Computed values

We ran r2SCAN on tetragonal TlIr2Mn4Te2 in I4/mmm and found that its formation energy is -0.4 eV/atom.
We ran PBE on L21 AlMnCo2 and found that its formation energy is -0.3 eV/atom. As measured, AlMnCo2 (alloy, Pm-3m) has a formation enthalpy of -110.4 kJ/mol (298 K, high-temperature direct synthesis calorimetry).
When tetragonal Ba4KSb3O in I4/mcm is calculated with r2SCAN+rVV10, the formation energy is -1.6 eV/atom.
When tetragonal Co2LaAs2 in I4/mmm is calculated with r2SCAN, the formation energy is -0.8 eV/atom.